Computed values

| compound | space group | case | experiment | method | remark | result |
|---|---|---|---|---|---|---|
| CoTi | R-3m | - | CoTi (Pm-3m): formation enthalpy -82.6 kJ/mol (298 K, direct synthesis calorimetry) | r²SCAN | doubtful: it includes the strain energy of another functional's geometry | energy of formation -0.24 eV per atom |
| NbO4W(100) | Cmmm | 13.9 Å thick film | - | LDA | - | mean distance to the nearest neighbour 1.956 Å; distance between the film's outermost nuclei 13.53 Å; shortest distance between two atoms 1.831 Å |
| ThB6 (thorium hexaboride) | Pm-3m | - | a = 4.12 Å (cP7) | r²SCAN | - | lattice constant a 4.108 Å |
| Na2ClBr | R-3m | (11-20) surface, 10.4 Å film | - | PBE | - | electron affinity 2.21 eV |
| Fe2N (diiron nitride) | Pbcn | - | saturation moment per atom 0.033 μB (ζ, 0 K) | PBE | - | net moment 0.99 μB per atom |
| ordered Zn0.5Hg0.5S0.5Te0.5 | Pmm2 | Sb on the Te site, 1 out of 8 | - | LDA | - | substitution energy 1.01 eV |
| In (indium) | Fm-3m | substitutional Ag dopant, 1 out of 27 | - | PBEsol | - | density of states within about 0.4 eV of the Fermi level 0.455 states/eV per atom |
| WC | P63/mmc | (10-10) surface, 7.6 Å film | - | PBEsol | - | density of states within about 0.2 eV of the Fermi level 0.337 states/eV per atom |
| Ga2InN3 | Cm | neutral Ga vacancy (site 1 of 4), 24-atom supercell | - | PBE | - | net spin moment of the cell 2.999 μB; largest spin moment on one atom 0.837 μB |
| W2Mo2S5Se3 | P3m1 | neutral W vacancy (site 1 of 2), 36-atom cell | - | LDA | - | largest spin moment on one atom 0.000 μB |
| Hf4IrSi8TiZr2 | Pm | - | - | r²SCAN | - | energy of formation -0.75 eV per atom |
| Sc2O2S (scandium oxysulfide) | P63/mmc | Ti on the Sc site, 1 out of 12 | - | PBEsol | doubtful: the moment doesn't fit the electron count, so bands are partly filled on this k-mesh | calculated widest gap near the Fermi level 1.624 eV; calculated gap between filled and empty levels 0.000 eV |
| Mo2S6W | Cm | 2D slab, 1-layer slab | - | HSE06@PBE | - | ionization potential 6.02 eV |
| PdPtS4 | - | neutral Pt vacancy in a sheet, 36-atom supercell | - | PBEsol | - | height between the outermost atoms 2.917 Å; mean outward shift of the defect site's first shell of neighbours -0.370 Å; largest shift of a host atom 1.137 Å |
| delafossite LaCuO2 | R-3m | (11-20) surface, 7.6 Å film | - | r²SCAN | - | ionization potential 3.70 eV |
| ordered Sn0.0625Si0.4375Ge0.5 | F-43m | - | - | LDA | - | calculated band gap 0.35 eV |